DFT results

Formula & Symmetry & System & experiment & Theory & Remark & Result \\
\hline
Ba2PtCdC6 & Fm-3m & - & - & MACE-MPA-0 (machine-learned potential) & - & lowest optical phonon at the zone centre (negative if imaginary) -215.0 cm⁻¹ \\
shandite-type Ni3Sn2S2 & R-3m & +3% biaxial strain in the (11-20) plane, other dimensions held & - & r2SCAN & - & density of states within about 0.2 eV of the Fermi level 0.481 states/eV per atom \\
ordered Hf0.4Zr0.6S2 & - & nanosheet, biaxially strained in plane by +2.4% & - & HSE06@PBE & - & ionization energy 7.2 eV \\
Cu2ZnSnO4 & P-3m1, No. 164 & - & - & PBE & - & energy of formation -0.8 eV/atom \\
Ga2TiO5 & C2/c, No. 15 & +1.6% [010] uniaxial strain, lateral dimensions fixed & - & PET-MAD-S 1.6 (machine-learned potential) & - & energy relative to the unstrained cell 2.788 meV/atom; uniaxial stress, positive in tension 5.498 GPa \\
CSiO4 & F-43m & - & - & SevenNet-l3i5 (machine-learned potential) & - & energy of formation -1.7 eV/atom \\
Mg2AsCl & R3m & - & - & PET-OMat-S+D3(BJ) (machine-learned potential) & - & volume 25 Å³/atom \\
InNa3Se2 & Pmmm, No. 47 & - & - & LDA & - & volume 29 Å³/atom \\
ZrCoNiSi2 & I-4m2, No. 119 & - & - & PBE & - & energy of formation -0.8 eV/atom \\
beta-BiI & C2/m, No. 12 & under biaxial strain of +4.5% in the (001) plane & BiI (C2/m): electron mass = 0.15 m_e (2.6e+18 carriers per cm³, in the basal plane, Shubnikov-de Haas cyclotron mass) & revPBE+D3 & - & mean electron mass 0.21 m_e \\
ordered CuAlSe1.5Te0.5 & C2, No. 5 & - & - & PBEsol & - & theoretical smallest direct gap 0.926 eV \\
CaH12O6Br2 & P321, No. 150 & +1% axial strain in the [0001] direction & - & LAK & - & mean electron mass 0.41 m_e \\
SnSTe & P-6m2 & on the lattice of ReSTe & - & optB86b-vdW & - & density of states within about 0.2 eV of the Fermi level 0.433 states/eV per atom \\
Y2HfGeO7 & Cm, No. 8 & +1.6% axial strain in the [010] direction & - & HSE06@PBE & - & theoretical smallest direct gap 6.118 eV \\
RuCuAl4 & Cmmm, No. 65 & +2% (100) biaxial strain, out-of-plane dimension fixed & - & PBE & - & density of states within about 0.2 eV of the Fermi level 0.317 states/eV per atom \\
H2FeO2 & - & sheet, -1% biaxial strain in its plane & - & LDA & - & lowest optical phonon at the zone centre (negative if imaginary) 252.8 cm⁻¹ \\
ordered W0.5Mo0.5N & Pmm2, No. 25 & +0.75% axial strain in the [010] direction & - & r2SCAN & - & volume 10 Å³/atom \\
ZrGeSi4N8 & Pm, No. 6 & - & - & r2SCAN & - & mean electron mass 0.92 m_e \\
Hf2TiO6 & P-3m1, No. 164 & - & - & GW (G0W0 from PBE) & - & theoretical band gap 3.4 eV \\
Ta3C2Si & P63/mmc & -1.5% biaxial strain in the (0001) plane & - & r2SCAN & - & volume 13 Å³/atom \\
rock-salt ZrN & - & - & - & PBE & without LO-TO splitting & top optical phonon 475 cm-1 \\
MoFeCo2P2 & P-62m, No. 189 & - & - & LDA & doubtful: it includes the strain energy of another functional's geometry & energy of formation -0.7 eV/atom \\
Pb3Ge5S3Se5 & - & nanosheet & - & r2SCAN+rVV10 & - & mean electron mass 0.54 m_e \\
TaRuCoAl & P4mm, No. 99 & under biaxial strain of -0.75% in the (001) plane & - & PBEsol & - & density of states within about 0.2 eV of the Fermi level 0.605 states/eV per atom; mean Fermi velocity 3.216 10⁵ m/s; energy relative to the unstrained cell 2.111 meV/atom; mean in-plane stress, positive in tension -3.164 GPa \\
InAlO3 & - & nanosheet & - & HSE06 & doubtful & electron affinity 7.1 eV \\
ordered AlP0.5As0.5 & R3m, No. 160 & under biaxial strain of +3% in the (0001) plane & - & PET-OMat-S (machine-learned potential) & - & energy relative to the unstrained cell 19.71 meV/atom; mean in-plane stress, positive in tension 4.553 GPa \\
In3GaAs4 & R3m & +1.6% biaxial strain in the (0001) plane & - & PBEsol & - & volume 27 Å³/atom \\
ordered In0.5Al1.5O3 & R3, No. 146 & +2.4% (0001) biaxial strain, out-of-plane dimension fixed & - & PBE & doubtful & hole mass (harmonic mean over directions) 2.857 m_e \\
Mo6CaS8 & R-3 & +1.6% uniaxial strain along [0001], other dimensions held & - & PBEsol & - & energy relative to the unstrained cell 2.950 meV/atom; uniaxial stress, positive in tension 3.429 GPa \\
zinc-blende ZnS & F-43m, No. 216 & +1% axial strain in the [111] direction & - & PBEsol & - & energy relative to the unstrained cell 0.634 meV/atom; uniaxial stress, positive in tension 1.213 GPa \\
ordered In0.4Ga0.2Al0.4N & R3m, No. 160 & under biaxial strain of +2.4% in the (0001) plane & - & PET-OMAD-S+D3(BJ) (machine-learned potential) & - & energy relative to the unstrained cell 14.60 meV/atom; mean in-plane stress, positive in tension 7.587 GPa \\
ordered Hf0.25Ti0.75Si & Pm, No. 6 & +1.2% axial strain in the [001] direction & - & MACE-MPA-0 (machine-learned potential) & - & volume 15 Å³/atom \\